Computed values

KYO2 (space group R-3m) by DFT-LDA -> atomic volume 15.1 Å³/atom
TiCuAl2 (space group P4/mmm) by MACE-MPA-0 (machine-learned potential) -> atomic volume 14.6 Å³/atom
perovskite KMgF3 by r²SCAN+D3(BJ) -> atomic volume 12.5 Å³/atom; vs experiment: volume = 12.67 Å³/atom (diffraction)
trigonal AgAlS2 (space group #156) by r2SCAN meta-GGA -> atomic volume 18.3 Å³/atom; vs experiment: volume = 18.14 Å³/atom (diffraction)
orthorhombic NbMo3 (space group #65) by DFT-LDA -> atomic volume 15.6 Å³/atom
B2NAs (space group P-4m2), +1% biaxial strain in the (001) plane by optB86b-vdW -> atomic volume 9.8 Å³/atom
orthorhombic ordered KLiTe0.5S0.5 (space group #74) by PET-OMAD-S (machine-learned potential) -> atomic volume 25.3 Å³/atom
wurtzite InN (space group P63mc), +4.5% biaxial strain in the (0001) plane by GGA-PBEsol -> atomic volume 16.2 Å³/atom; vs experiment: unstrained InN (P63mc): volume = 15.39 Å³/atom (diffraction)
TaNbCN (space group P3m1) by MACE-MPA-0 (machine-learned potential) -> atomic volume 11.2 Å³/atom
VNbCN (space group R3m) by MACE-MPA-0 (machine-learned potential) -> atomic volume 10.1 Å³/atom
rock-salt NbC (space group #225), P = 10 GPa by r2SCAN meta-GGA -> atomic volume 10.9 Å³/atom; vs experiment: NbC (Fm-3m) at ambient pressure: volume = 11.16 Å³/atom (diffraction)
rhombohedral ReB2 (space group #166) by r2SCAN meta-GGA -> atomic volume 8.9 Å³/atom; vs experiment: ReB2 (P63/mmc): volume = 9.08 Å³/atom (diffraction)
B2 AuZn (space group Pm-3m), +0.8% biaxial strain in the (001) plane by GGA-PBEsol -> atomic volume 15.3 Å³/atom; vs experiment: unstrained AuZn (Pm-3m): volume = 15.58 Å³/atom (diffraction)
tetragonal ScAu2 (space group #139) by r2SCAN meta-GGA -> atomic volume 18.3 Å³/atom
trigonal SrMg2N2 (space group #164) by GGA-PBEsol -> atomic volume 14.3 Å³/atom
L12 TiAl3 by GGA-PBE -> atomic volume 15.7 Å³/atom